formula, space group, system, method, result, experiment
rhombohedral BiFeO3, -, at p = 5 GPa, PBE, cell parameter a 5.565 Å; cell length c 13.63 Å; mass density 8.523 g/cc; average nearest-neighbor distance ⟨dNN⟩ 2.021 Å; shortest O–neighbor distance in the first coordination shell 1.944 Å; distance from O to its farthest first-shell neighbor 2.433 Å, "BiFeO3 (R3c) at ambient pressure: density = 8.38 g/cm³ (bulk); BiFeO3 (R3c) at ambient pressure: a = 5.572, c = 13.835 Å (10 K, diffraction)"
In6Se7 (indium selenide), P21/m, [010] axis strained uniaxially by -0.8%, r2SCAN, cell parameter a 9.549 Å; b-axis lattice constant 4.063 Å; cell length c 17.97 Å; mass density 6.023 g/cc; average nearest-neighbor distance ⟨dNN⟩ 2.727 Å; shortest Se–neighbor distance in the first coordination shell 2.656 Å, "In6Se7 (P21/m): a = 9.433, b = 4.068 Å (300 K, powder X-ray diffraction, on the paper's own axes)"
CaCeCuO4 (calcium cerium copper oxide), Aem2, -1% biaxial strain parallel to (001), LDA, cell parameter a 5.409 Å; b-axis lattice constant 5.039 Å; cell length c 12.12 Å; mass density 6.188 g/cc; average nearest-neighbor distance ⟨dNN⟩ 2.029 Å; shortest Ca–neighbor distance in the first coordination shell 2.210 Å, -
CoPt2NiSi4, Pm, -1% uniaxial strain along [001], PBEsol, cell parameter a 5.330 Å; b-axis lattice constant 3.410 Å; cell length c 5.781 Å; mass density 9.800 g/cc; average nearest-neighbor distance ⟨dNN⟩ 2.302 Å; shortest Co–neighbor distance in the first coordination shell 2.262 Å, -
Hf3BC2, I4/mmm, at 8 GPa, PBE, cell parameter a 3.291 Å; cell length c 13.92 Å; mass density 12.56 g/cc; average nearest-neighbor distance ⟨dNN⟩ 2.282 Å; shortest B–neighbor distance in the first coordination shell 2.327 Å; distance from B to its farthest first-shell neighbor 2.362 Å, -
TaNbO5, Pmm2, -, PBE, cell parameter a 3.856 Å; b-axis lattice constant 13.06 Å; cell length c 3.952 Å; mass density 5.903 g/cc; average nearest-neighbor distance ⟨dNN⟩ 1.888 Å; shortest Nb–neighbor distance in the first coordination shell 1.792 Å, -
Hf2ZrNbO8, P-4m2, -0.75% uniaxial strain along [110], r2SCAN, cell parameter a 3.559 Å; cell length c 10.32 Å; mass density 8.502 g/cc; average nearest-neighbor distance ⟨dNN⟩ 2.050 Å; shortest Zr–neighbor distance in the first coordination shell 2.064 Å; distance from Zr to its farthest first-shell neighbor 2.064 Å, -
ordered NiSi0.25Ge0.75, Pm, +1% biaxial strain parallel to (001), PBE, cell parameter a 5.408 Å; b-axis lattice constant 3.477 Å; cell length c 5.738 Å; mass density 7.398 g/cc; average nearest-neighbor distance ⟨dNN⟩ 2.345 Å; shortest Ge–neighbor distance in the first coordination shell 2.353 Å, -